| crystal | space group | theory | result | lab value |
|---|---|---|---|---|
| HfIn2 | P4/mmm | vdW-DF-C09 | electronic density of states near the Fermi level (within about 0.2 eV) 0.690 states/eV per atom; mean Fermi velocity ⟨v_F⟩ 5.405 10⁵ m/s; unscreened plasma energy averaged over polarisation directions 5.379 eV; in-plane Drude plasma frequency 5.909 eV; ω_p ∥ c 4.119 eV; bulk resistivity × MFP, directional mean 10.99 10⁻¹⁶ Ω m² | - |
| MnB | Cmcm | GGA-PBEsol | magnetization M 0.8 μB per atom | saturation moment per atom 0.77 μB (10 K, vibrating-sample magnetometry) |